[HSEsol] monoclinic YKC₄ in C2/m, (010) face, 9.7 Å film: calculated energy gap = 3.55 eV
[LAK] Hf6ZrN7 in C2/m: density of states N(E) averaged over approximately E_F ± 0.4 eV = 0.296 states/eV per atom
[RPBE] rock-salt tantalum carbide in Fm3̄m, (110) face, 7.9 Å film: vacuum work function = 3.82 eV; vs observed: TaC (Fm-3m): work function = 3.8 eV
[PBE] zinc-blende GaSb in F-43m, (110) surface, 8.6 Å film: E_vac − E_VBM = 4.38 eV; vs observed: ionisation energy = 4.76 eV (single crystal, (110) face, photoelectric threshold)
[r2SCAN] orthorhombic NbTiGe₄ in F222, (110) face, 4.3 Å film: vacuum work function = 4.45 eV
[PBE] monoclinic Co₈Nb₃ in C2/m, (100) face, 12.0 Å film: mean nearest-neighbour distance = 2.487 angstrom, slab thickness d between the centres of the outermost atoms = 11.26 angstrom, shortest nearest-neighbor distance = 2.417 angstrom
[LDA] trigonal CuAgBr₂ in P3m1, (112̄0) face, 8.3 Å film: electron affinity χ = 4.30 eV
[PBE0@PBE] lonsdaleite (carbon) in P6₃/mmc, (101̄0) face, 17.4 Å film, hydrogen-capped: calculated direct band gap = 3.224 eV; vs observed: bulk C (diamond, Fd-3m): smallest direct gap = 7.4 eV (300 K)
[HSE06] trigonal tellurium in P3₁21, (0001) face, 6.0 Å film: electron affinity χ = 5.48 eV; vs observed: Te (P3121): electron affinity = 4.6 eV
[PBE] trigonal AlIn₂P₃ in P3m1, neutral vacant Al site (VAl), 24-atom cell: mean outward displacement of first-shell atoms from the defect site = 0.096 angstrom, maximum atomic displacement in the host lattice = 0.336 angstrom
[r2SCAN] monoclinic ordered Mg₀.₂₅Zn₀.₇₅O in Cm, Mn dopant on a Zn site (MnZn) (site 1 of 3), under -2.4% of biaxial strain in the (11-20) plane, 1 in 12 (remark: doubtful): calculated largest energy gap near the Fermi level = 0.450 eV; vs observed: Mg0.25Zn0.75O (alloy, wurtzite, P63mc): band gap = 3.8 eV (film, 300 K, optical absorption)
[HSE06@PBE] vacancy-ordered double perovskite cesium hexachlorostannate, (111) face, 6.0 Å film: electron affinity χ = 3.43 eV
[SevenNet-l3i5 (machine-learned potential)] orthorhombic ordered Sn₀.₂₅Si₀.₇₅O₂ in Cmmm, neutral vacant Si site (VSi) (site 1 of 2), 24-atom cell, from the pure elements: defect formation enthalpy ΔH_f = 12.90 eV
[r2SCAN] trigonal Zn₆S₅Se in P3m1, As dopant on a S site (AsS) (site 1 of 5), 20% As: a-axis length = 3.822 angstrom, c = 19.40 angstrom, average nearest-neighbor distance at the 4-coordinate dopant site = 2.459 angstrom, per-atom volume change ΔV/V_0 = 1.866 %
[PBEsol] SnGe in P63mc, (10-10) surface, 3.7 Å film, hydrogen-capped: electron affinity χ = 3.53 eV
[PET-MAD-S 1.6 (machine-learned potential)] rhombohedral scandium fluoride in R3̄c: formation energy per atom = -4.28 eV/atom; vs observed: ScF3 (Pm-3m): formation enthalpy = -4.221 eV/atom (298.15 K, fluorine calorimetry)